rock-salt NaCl, [001] axis strained uniaxially by +2%; PET-MAD-S 1.6 (machine-learned potential); mean atomic volume: 22.3 A^3/atom [experimental value: unstrained NaCl (Fm-3m): volume = 21.99 Å³/atom (293 K, diffraction)]